First-principles data

HfTa2Nb2C5 (C2/m, no. 12), (001)-oriented surface, t_film = 10.0 Å
functional: HSE
mean density of states in a window of roughly ±0.2 eV centred on E_F: 0.208 states/eV per atom

α-tellurium(IV) oxide (P41212, no. 92)
functional: GGA-PBEsol
single-crystal elastic constant C44: 30.65 GPa
VRH Poisson's ratio: 0.231
lab value: C44 26.5 GPa (single crystal), Poisson's ratio 0.303 (tetragonal, 293 K, Hill average from single-crystal constants, ultrasonic pulse)